Computed values

1. gas-phase reaction [BH2(OH)]2 → 2 BH2(OH): r2SCAN-D4//PBE0-D3(BJ) (remark: not checked against measurements) enthalpy of dissociation at 298 K 33.8 kJ mol⁻¹
2. Cs5Cd2Tl11 [Amm2, #38], r2SCAN structure, axes a < c < b: DFT (PBEsol) resistivity–mean free path product for transport along a, constant-λ approximation 24.4 ×10⁻¹⁶ Ω m², b-axis ρ₀λ figure of merit in the constant-mean-free-path approximation 189 ×10⁻¹⁶ Ω m², product of bulk resistivity and electron mean free path for current along c, with constant mean free path 324 ×10⁻¹⁶ Ω m², ρ×λ figure of merit (constant mean free path, from the isotropic average of the conductivity tensor) 60.8 ×10⁻¹⁶ Ω m²
3. LiCaSi2 [Pnma, #62], r2SCAN structure, axes b < a < c: HSE06 + Boltzmann transport with a constant mean free path (remark: the same calculation in r2SCAN missed its lab check; so anisotropic that a polycrystal's value can lie far from the mean) weak-field ordinary Hall coefficient at 295 K with the magnetic field along the a axis 4.36 ×10⁻¹⁰ m³/C, ordinary RH (B ∥ b, B → 0, 295 K) 9.05 ×10⁻¹⁰ m³/C, ordinary Hall resistivity per unit field ρH/B at 295 K for weak B along c (negative for electron-like conduction) 4.93 ×10⁻¹⁰ m³/C, directionally averaged low-field Hall coefficient R0 at T = 295 K 6.11 ×10⁻¹⁰ m³/C
4. monoclinic-phase (001) HfO2 on top of a-SiO2, O atom (bonded to 1 H at 0.96 Å, 1 Si at 1.83 Å and 1 Hf at 2.19 Å; bonded to the added H; 0.7 Å into the amorphous SiO2 from the interface) at interstitial H (charge +1; 1.5 Å into the amorphous SiO2 from the interface) in a stack: PBEsol ΔSCF on HSE06 geometries (remark: atoms' shifts narrowly missed their lab check; one small model of the interface) O 1s core-level shift relative to the same atom in the defect-free structure 2.35 eV, initial-state component of the O 1s CLS vs. the same atom in the defect-free cell 1.80 eV, O 1s chemical shift due to final-state effects, relative to the same atom in the defect-free system 0.55 eV
5. 3C-SiC [F-43m], interstitial Zn, charge +2, no free-carrier scattering, 1e20 defects/cm³: PBEsol (partly with r2SCAN force constants) + T-matrix and Boltzmann transport (remark: the same calculation in r2SCAN missed its lab check on dopants that give free carriers; the defect's scattering is probably a little low; may not be converged in the phonon mesh) κ_lat(200 K) 268 W/mK, κ_lat(400 K) 148 W/mK, κ_lat(600 K) 106 W/mK
6. Ga + Sn system (two neutral atoms in free space), lowest electronic state found, classical scattering by the repulsive part of the potential, Sn striking Ga at rest, by laboratory energy: scalar-relativistic r2SCAN (remark: not checked against measurements) nuclear stopping cross section at 270 eV 562 eV Å², nuclear stopping cross section at 811 eV 1090 eV Å², nuclear stopping cross section at 2703 eV 2010 eV Å², nuclear stopping cross section at 8108 eV 3170 eV Å²
7. amorphous form of InGaZnO4, O atom (bonded to 4 Zn; 3.41 Å from the defect) at an O vacancy (charge 0; the missing O was bonded to 2 Ga and 1 Zn; nearest metals In at 2.1 Å, Zn at 2.1 Å, Ga at 2.2 Å, Ga at 2.9 Å and In at 3.2 Å): LAK on r2SCAN geometries (remark: such values missed their lab check; a learned potential made the glass) oxygen-17 quadrupolar coupling C_Q 1.78 MHz
8. ZrO2 (polar orthorhombic, No. 29) doped with Sc on 12.5% of cation sites and F on 6.25% of anion sites, stress-free, one quasi-random Zr28Sc4O60F4 cell, single domain, axis 1 the long one and 3 along the polarization as counted from fluorite: r2SCAN+rVV10 (remark: not checked against measurements) e33 -1.33 C/m2, e31 -1.45 C/m2, e32 -1.68 C/m2, e15 -0.28 C/m2, e24 0.59 C/m2
9. the reaction CH3CH(CH3)NH2* → CH3CH(CH3)NH* + H* on Si-terminated CoSi2(111): harmonic transition-state theory on rev-vdW-DF2 (remark: this method missed its lab check on barriers) log10(kf/s⁻¹) at 200 °C 5.4, log10(kf/s⁻¹) at 300 °C 6.7, log10(kf/s⁻¹) at 400 °C 7.7, log10 kb (s⁻¹ per site, unit coverages) at 300 °C 3.7, log10 of the reaction probability per incident gas molecule at 300 °C -0.3
10. reaction HF* + O* → OH* + F* on Al-terminated θ-CuAl2(001): harmonic transition-state theory on rev-vdW-DF2 (remark: this method missed its lab check on barriers) log10 kb (s⁻¹ per site, unit coverages) at 300 °C 0.8
11. α-cristobalite SiO2(101) slab with single (Q3) silanols at a coverage of 4.9 nm⁻², N atom (in a molecule with no bond to the surface; bonded to 3 C; accepting an H bond from O) of intact adsorbed NEt3, coverage 0.61 per nm²: r2SCAN on r2SCAN+rVV10 geometries ground-state Bader charge of N -1.10 e, Bader charge of N with the core hole (hole charge included) -1.13 e, adsorbate's uptake of Bader electrons in response to core ionisation (overstates the charge transfer) 0.12
12. reaction NiCp(NO)(g) + Si2H6(g) → NiSi2(s) + 1/3 CpH(g) + 2/3 C2H2(g) + HCN(g) + CO(g) + 10/3 H2(g): optB88-vdW//rev-vdW-DF2 (remark: this method missed its lab check, putting depositions too far uphill) reaction energy without zero-point or thermal corrections 0.30 eV, Gibbs free energy of reaction at 200 °C and 1 bar partial pressure of each gas -2.74 eV, Gibbs free energy of reaction at 300 °C and 1 bar partial pressure of each gas -3.29 eV, Gibbs free energy of reaction at 400 °C and 1 bar partial pressure of each gas -3.86 eV
13. the gas-phase reaction GeCl3(StBu) → GeCl3(SH) + Me2C=CH2: transition-state theory on CCSD(T)//PBE0-D3(BJ) (remark: not checked against measurements) decadic logarithm of k∞ in s⁻¹ at a temperature of 200 °C -7.3, decadic logarithm of k∞ in s⁻¹ at a temperature of 300 °C -3.6, decadic logarithm of k∞ in s⁻¹ at a temperature of 400 °C -0.9
14. AlB2-type HfB2 [P6/mmm]: rev-vdW-DF2 atomic volume 9.9 A^3/atom [observed: volume 9.90 Å³/atom (diffraction)]
15. shorted SrIrO3(001)/PbTiO3(001)/SrIrO3(001) MFM stack (tetragonal P4mm ferroelectric, SrO electrode termination), 17 cation planes thick, ending in TiO2, cubic perovskite SrIrO3 strained to fit the film, abrupt single-domain model: r2SCAN+rVV10 (remark: not checked against measurements; carriers spilled into the film in r2SCAN+rVV10, so barriers and fields reflect a pinned band edge, not the interface) polarization perpendicular to the film for the geometry of its central layers, taken at zero electric field 55.1 μC/cm², electric flux density D at mid-thickness of the film 52.3 μC/cm²
16. hcp Co [P63/mmc, #194], He interstitial migration, path: the lowest for long-range travel: DFT (PBEsol) (remark: a rival form or path lies close; the same calculation in RPBE missed its lab check) lowest eigenvalue of the saddle-point elastic dipole tensor relative to the orientation-averaged ground state (positive for lattice expansion) -1.9 eV, intermediate principal component of the activation elastic dipole, saddle point minus orientation-averaged ground state (positive if it expands the crystal) 0.3 eV, maximum eigenvalue of the elastic dipole difference P_saddle − ⟨Pgs⟩, with ⟨ ⟩ the average over orientations (positive = expansive) 4.4 eV
17. Ru_5 on clean ZrN(100), unreacted with the surface: r2SCAN+rVV10 (remark: this method missed its lab check) energy of the heaped or upright form less the flat-lying form -0.93 eV
18. Ni3Ga [Pm-3m, #221], 1/2[110](001) slip, between atomic planes 1.77 Å apart: RPBE on r2SCAN geometries (remark: not checked against measurements) γus (normal relaxation only) 917 mJ/m², GSFE at full slip (normal relaxation only) -26.3 mJ/m²
19. transition state of the gas-phase reaction CoCp(CO) + SiH3NHSiH3 → CoH(N(SiH3)2)Cp(CO), triplet path; second reactant: a molecular model of an imide bridge; surface modeled: silicon nitride: ωB97X-D3(BJ) abs(ν_imag) 795 cm⁻¹, sum of Hirshfeld charges on the atoms of the first reactant 0.24 e, sum of atomic spin populations over the first reactant 2.02
20. the reactant complex of the gas-phase ligand exchange WCl5 + SiH(CH3)3 → WHCl4 + SiCl(CH3)3, doublet: r2SCAN-D4//ωB97X-D3(BJ) (remark: not checked against measurements; strong spin-orbit coupling is left out) relative enthalpy ΔH at 298 K (isolated reactants taken as zero) -42.1 kJ mol⁻¹
21. amorphous In-Ga oxide (In:Ga = 3:1), O atom (neighbours In at 2.14 Å (which has 5 O), In at 2.18 Å (6 O), In at 2.29 Å (4 O), In at 2.34 Å (6 O); 2.76 Å from the defect) at an O vacancy (charge 0; the missing O was bonded to 3 In; nearest metals In at 1.7 Å, In at 2.0 Å, In at 2.1 Å, In at 3.7 Å and In at 3.7 Å): r2SCAN meta-GGA (remark: such values missed their lab check; a learned potential made the glass; the structure isn't a minimum in HSE06; it may ionize in a larger cell; the sign means little, as η is near 1) oxygen-17 quadrupolar coupling C_Q -1.43 MHz, quadrupole asymmetry parameter η 0.79
22. a-HfO2 with OH coverage of 6.7 nm⁻², S atom (in CH3O3S; bonded to 3 O and C) of reacted MeSO3H (split into CH3O3S (on Hf) and H (on O)), coverage 0.84 per nm²: HSE06 ΔSCF on r2SCAN+rVV10 geometries (remark: not checked against measurements; one small patch, and a learned potential made the glass; other products may be lower) S 2p3/2 BE shift relative to S coordinated to 3 O and one C in methanesulfonic acid (MSA) vapor -2.10 eV
23. As2Se3 [C2/m, #12], Hf_As, on the 4i site with 6 Se neighbours at a mean 2.68 Å: DD-RSH-CAM (remark: spin-orbit coupling matters here, and is left out; less sure for a partly filled d or f shell; this method missed its lab check) (+/-) thermodynamic transition level above the valence band edge 0.78 eV, (+/-) thermodynamic transition level below the conduction band edge 0.16 eV
24. RhH_ad → Rh_ad + H_ad on RhSi(011) (MnP-type, Si-terminated, axes b < a < c): r2SCAN+rVV10//rev-vdW-DF2 (remark: the same calculation in rev-vdW-DF2 missed its lab check) activation energy from the adsorbed reactant 0.74 eV
25. gas-phase electron-impact dissociative ionization e + MoFCl5 → MoFCl4⁺ + Cl + 2e: PBE0-D3(BJ)//ωB97X-D3(BJ) (remark: not checked against measurements) thermodynamic energy threshold E_thr at 0 K 10.63 eV
26. H-transfer step from adsorbed CH3C(CH3)NH to the Mo(321) surface, CH3C(CH3)NH* → CH3C(CH3)N* + H*: r2SCAN+rVV10//rev-vdW-DF2 (remark: not checked against measurements) reaction energy with each species adsorbed separately -0.80 eV
27. SiH2N(CH3)2* dissociation to N(CH3)2* and SiH2* on the silicon-terminated hexagonal MoSi2(10-11) surface: harmonic transition-state theory on rev-vdW-DF2 (remark: this method missed its lab check on barriers; further bonds break past the saddle) log10 kb (s⁻¹ per site, unit coverages) at 300 °C 8.6
28. SiFI3 on δ-Ni2Si(100), Ni-terminated, in the b < a < c axis setting: rev-vdW-DF2 ΔZPE of adsorption 0.01 eV, net charge of the adsorbed species by Bader analysis 0.08 e, adsorption-induced work function shift Δφ for a surface area of 1.05 nm² per adsorbate -0.39 eV, upper end of the adsorbate's harmonic vibrational spectrum 841 cm⁻¹
29. otherwise H-passivated Ge(001)-2×1 surface, reaction SiH2Cl* → SiH* + HCl(g) (elimination from an adsorbed fragment; the group's Cl leaves with one of its own H atoms) at the two atoms of one dimer (Ge-SiH2Cl and Ge-H), 2.56 nm² cell: transition-state theory on RPBE//r2SCAN+rVV10 (remark: not checked against measurements) log k (base 10, s⁻¹) relative to the beginning of the reaction pathway, T = 300 °C -9.5, log k (base 10, s⁻¹) relative to the beginning of the reaction pathway, T = 400 °C -6.1, log k (base 10, s⁻¹) relative to the beginning of the reaction pathway, T = 500 °C -3.5
30. the reaction RuCl2(CO)3* + AlCl2* → RuCl(CO)3* + AlCl3* on Al-terminated RuAl(100): rev-vdW-DF2 (remark: this method puts whole depositions too far uphill) reaction energy with each species adsorbed separately -1.27 eV
31. Pt [Fm-3m, #225], (111) ESF: r2SCAN meta-GGA (remark: not checked against measurements) fault energy per unit area 338 mJ/m², unrelaxed fault energy 355 mJ/m²
32. SiFCH3* dissociation into CH3* and SiF* on the PtSi(011) surface: non-spin-polarized r2SCAN+rVV10//rev-vdW-DF2 in VASP (remark: the same calculation in rev-vdW-DF2 missed its lab check; these minima needn't be the lowest) forward reaction barrier relative to the local minimum directly before the TS 1.125 eV, transition-state energy relative to the local minimum just after it on the reaction path 1.661 eV